Computed values

Calculations on Zr$_2$Mo$_3$Co (P6$_3$/mmc, hexagonal) with r2SCAN meta-GGA yield a volume of 17 Å^3/atom.
With RPBE, we obtain for a Pd$_4$S(110) slab (P-42$_1$c, tetragonal) a surface formation energy of 0.8 J m-2.
Calculations on Ba$_2$MgTeO$_6$ (Fm-3m, cubic) with r²SCAN+rVV10 yield a bulk elastic modulus of 131 GPa.
Measurements on PtS (P42/mmc) find a volume of 18.36 Å³/atom (diffraction). Calculations on PtS (P4$_2$/mmc, tetragonal) with r2SCAN meta-GGA yield a volume of 19 Å^3/atom.
Calculations on RuIr4 (I4/m) with r2SCAN meta-GGA yield a magnetization M of 0.0 μ_B/atom.
Calculations on YTi4N5 (R-3m) with r2SCAN meta-GGA yield a volume of 10 Å^3/atom.
Calculations on MgCN2 (R-3m) with r²SCAN, averaged at 300 K, over all directions yield a ⟨m$_h$*⟩ of 1.58 m0.
With r2SCAN meta-GGA, we obtain for the (10-17) surface of MgScGaO4 (R3m) (remark: may be polar) a surface formation energy of 1.6 J m-2.
Calculations on YBi2O4Br (P4/mmm) with r2SCAN meta-GGA yield a magnetization M of 0.0 μ_B/atom.
With r²SCAN+rVV10, we obtain for Cu$_2$ZnGeTeS$_3$ (Cm, monoclinic) a magnetization M of 0.0 μ_B/atom.
Calculations on calcium ferrite-type CaAl$_2$O$_4$ (Pnma, orthorhombic) with HSE06 hybrid DFT yield a computed electronic band gap of 6.8 eV.
With r2SCAN meta-GGA, we obtain for TcGaSi (P4/nmm, tetragonal) a bulk elastic modulus of 202 GPa.